Calculations on Mg2SiO4 [Pbam] (at 7.5 GPa) with MACE-MPA-0 (machine-learned potential) yield an atomic volume of 8.7 Å3/atom. Measurements on Mg2SiO4 (Pnma) at ambient pressure find a volume of 10.37 Å³/atom (diffraction).
With DFT (PBEsol), we obtain for FeCoPdCu intermetallic [Pmmm] a longest Pd–X distance (X = first-shell neighbor) of 2.635 Å.
With DFT (PBEsol), we obtain for the indium aluminum oxide InAlO3 [Imma] a ρ_calc of 6.326 g/cm3, a mean nearest-neighbour distance of 1.938 Å, a cell length a of 5.253 Å, a lattice parameter b of 7.502 Å, a c-axis lattice parameter of 5.057 Å and an average nearest-neighbor distance at the 12-coordinate In site of 2.628 Å.
With DFT (PBE), we obtain for Cd4SSe2Te [Pm] (remark: doubtful: the gap is so narrow that the bands may be inverted) an average electron effective mass of 0.06 m0.
With PET-OMat-S (machine-learned potential), we obtain for Te2MoO9 [Cmmm] a modulus of rigidity (Hill average) of 101.1 GPa, an E_Hill of 243.8 GPa, a Voigt-Reuss-Hill Poisson ratio ν_VRH of 0.206, an isotropic aggregate VP of 7.726 km s⁻¹, a transverse acoustic velocity vT in polycrystalline form of 4.702 km s⁻¹ and a Debye temperature from elastic wave velocities of 627.3 K.
With DFT (r2SCAN), we obtain for Pb6SeTe5 [P-3m1] (-1% uniaxial deformation along [11-20]) a mean lateral strain ε_lat of 0.310 %.
Calculations on rock-salt LaAs [Fm-3m] (+1% uniaxial strain along [110]) with DFT (PBEsol) yield a calculated E_gap of 0.00 eV.
Calculations on HfZrSi2O8 [I-4m2] with DFT (PBE) (remark: doubtful: it includes the strain energy of another functional's geometry) yield a formation energy per atom of -3.09 eV/atom.
With DFT (PBE), we obtain for zincblende indium mononitride (-4.5% biaxial strain in (001), no Poisson relaxation) a lowest ω_opt(Γ) (< 0 if imaginary) of 488.6 cm-1.
Calculations on MgGeZnO3 [P3m1] (in the unit cell of MgCdZnO3) with DFT (PBE) yield a calculated E_gap of 0.68 eV.
With WC, we obtain for CaCd2 intermetallic [Imma] an atomic volume of 25.0 Å3/atom.
Calculations on Mg3S2Se [I4/mmm] with DFT (PBEsol) (remark: without LO-TO splitting) yield a top zone-centre optical mode of 277 cm-1.
Calculations on wurtzite SiGe [P63mc] with GFN1-xTB (tight binding) yield a calculated minimum direct energy gap of 1.050 eV.
With PET-OMAD-S (machine-learned potential), we obtain for TaWCSi [R3m] (remark: doubtful: it relaxed to a cell whose proportions differ from the given one's by over 8%) a c11 of 215.2 GPa, a c12 of 175.1 GPa, a c13 of 222.5 GPa, a c33 of 374.1 GPa and a c44 of -41.82 GPa.
With r2SCAN+rVV10, we obtain for GeZnO2 [P4mm] a formation energy per atom of -1.12 eV/atom.
With GLLB-SC, we obtain for famatinite Ga3AlAs4 (+1.5% isotropic strain within the (100) plane) a calculated E_gap of 1.25 eV. In experiments on Ga0.75Al0.25As (alloy, F-43m), the band gap is 1.81 eV (film, 300 K, direct, reflectivity).